DFT results

formula	symmetry	system	experimental value	theory	remark	result
Tl2CuFeO5	P-6m2	-	-	r2SCAN meta-GGA	-	density ρ 8.22 g/cm^3; atomization energy per atom 3.95 eV atom⁻¹; total density of states (TDOS) at EF 0.07 per eV per atom
Be₃P₂	P4₂/nmc	-	-	r2SCAN meta-GGA	-	average volume per atom 13.2 A^3/atom
CaPdTe	P63mc	-	-	DFT (PBE)	-	density ρ 6.22 g/cm^3; atomization energy per atom 3.76 eV atom⁻¹; total density of states (TDOS) at EF 0.01 per eV per atom
Co₃Ti₃SbTe₃	R3m	orbitals: Co Sb Te Ti	-	r²SCAN+rVV10	-	calculated monolayer Eg,dir − Eg 0.34 eV; isolated-layer ionization energy IE (work function if metallic) 4.64 eV; vacuum potential step across an isolated monolayer 0.58 eV; calculated Eg(monolayer) − Eg(bulk) -0.03 eV; net sheet magnetisation of a free-standing layer 0 μB per nm²
NaSmO2	I41/amd	-	-	r2SCAN meta-GGA	4f moments left out	net spin moment 0.00 μ_B/atom
CsCdTl₃	P4/mmm	-	-	r2SCAN meta-GGA	-	density ρ 8.01 g/cm^3; atomization energy per atom 1.69 eV atom⁻¹; total density of states (TDOS) at EF 0.58 per eV per atom
GdPtAg	Pnma	-	-	r2SCAN meta-GGA	-	formation energy -0.82 eV atom⁻¹
UAsTe	I4/mmm	-	saturation moment per atom = 0.43 μB (magnetization)	DFT (PBE)	-	net spin moment 0.00 μ_B/atom
Li₇SbS₂	I4₁md	-	-	DFT (PBE)	-	formation energy -1.02 eV atom⁻¹
Mn₃SnC	Pm-3m	-	ordered moment = 2.3 μB (cubic antiperovskite, for Mn, 6 K, neutron powder diffraction), saturation moment per atom = 0.42 μB (perovskite, ferromagnetic, per Mn atom)	r2SCAN meta-GGA	-	maximum local magnetic moment 3.04 μB; saturation magnetisation μ_0M_s 0.00 T; magnitude of the spin polarization at the Fermi level 0.0 %; energy gain of the FM state over the most stable alternative spin configuration -86 meV per magnetic atom
La₃Ru₄Sn₄	I-43m	-	-	r2SCAN meta-GGA	-	bulk modulus 110 GPa
Na2Cr2CP2	I4/mmm	-	-	r²SCAN+rVV10	-	average volume per atom 15.7 A^3/atom
ScBe2	P6/mmm	-	-	r2SCAN meta-GGA	-	formation energy -0.05 eV atom⁻¹
BaCu₂Mn₂S₄	P2/m	-	-	r2SCAN meta-GGA	-	average volume per atom 22.0 A^3/atom
K2LaBiSe4	C2	-	-	r²SCAN+rVV10	-	formation energy -1.44 eV atom⁻¹
Mg₃Pd₄Pt₂Cu₃	Pmmm	no spin	-	r2SCAN meta-GGA	-	formation energy -0.50 eV atom⁻¹
rhombohedral double perovskite Sr₂CrOsO₆	-	transition: Curie	-	r²SCAN linear response, mean field	-	MFA Curie temperature from linear-response Jij 797 K
H₄POCl	Cm	-	-	r²SCAN+D4	-	formation energy -0.58 eV atom⁻¹
KLiMnO₃	C2/m	-	-	r²SCAN+U	-	average volume per atom 12.9 A^3/atom
CaMg₂N₂	P-3m1	-	band gap = 3.2 eV (trigonal P-3m1, powder, 300 K, diffuse reflectance)	HSE06 hybrid DFT	-	calculated bandgap 3.26 eV
Li₄PdCdGe₂	R3m	-	-	r2SCAN meta-GGA	-	G-modulus 33 GPa; Young's modulus 84 GPa
BiMnO3	C2/c	-	saturation moment per atom = 0.72 μB (monoclinic perovskite); BiMnO3 (monoclinic perovskite, C2): ordered moment = 3.2 μB (for Mn, 20 K, neutron powder diffraction)	r²SCAN+U	-	maximum local magnetic moment 3.42 μB; saturation magnetisation μ_0M_s 0.75 T
Rb₂Mn₂O₃(SeO₃)₂	R3m	-	-	PBE+U	-	maximum local magnetic moment 2.74 μB; saturation magnetisation μ_0M_s 0.00 T; energy gain of the FM state over the most stable alternative spin configuration -27 meV per magnetic atom
NaB₃CN₂	Cmcm	-	-	r2SCAN meta-GGA	-	formation energy -0.88 eV atom⁻¹